DFT results

1. MgCd3O4 (Pm): WC volume 15.2 Å³/atom
2. WC-type MoP: DFT (r2SCAN) volume 14.4 Å³/atom [experiment: volume 14.35 Å³/atom (diffraction)]
3. ordered Cd0.25Hg0.75Te (P-43m): PBE+D3 volume 35.6 Å³/atom
4. ZrHf2C2N (C2): DFT (PBE) volume 12.5 Å³/atom
5. SnGeSi2O8 (P1): DFT (PBE) volume 17.3 Å³/atom
6. O1-LiTiS2: PET-OMat-S (machine-learned potential) volume 15.9 Å³/atom [experiment: volume 16.03 Å³/atom (diffraction)]
7. CuPdSn8 (C222): BLYP volume 27.7 Å³/atom
8. HfGeSi2O8 (C222): SevenNet-l3i5 (machine-learned potential) volume 10.6 Å³/atom
9. BaScGeSi (Amm2): DFT (PBE) volume 27.1 Å³/atom
10. rock salt ScC (Fm-3m): optB88-vdW volume 12.8 Å³/atom
11. marcasite CrSb2: MACE-MPA-0 (machine-learned potential) volume 22.9 Å³/atom [experiment: volume 22.59 Å³/atom (diffraction)]
12. SiCO4 (C2221): PBE+D3 volume 9.9 Å³/atom